First-principles data

Within r2SCAN+rVV10, ZnSn2CaO4 (P4mm, #99) is found to have a hole mass (harmonic mean over directions) of 0.926 m_e.

When Cr (Im-3m) is measured, the volume is 11.99 Å³/atom (diffraction). Within PBEsol, Cr (Im-3m, #229) is found to have a volume of 11 Å³/atom.

Within PBE, Ni2PtPd (P2/m, #10) is found to have a density of 12.93 g/cm³, a mean distance to the nearest neighbour of 2.632 Å, a lattice constant a of 4.513 Å, a lattice constant b of 2.711 Å, a lattice constant c of 4.685 Å and a β of the conventional cell of 110.2 °.

Experimentally, AgMg (Pm-3m) has a volume of 18.00 Å³/atom (diffraction). beta′-AgMg was studied in r²SCAN, where its volume equals 18 Å³/atom.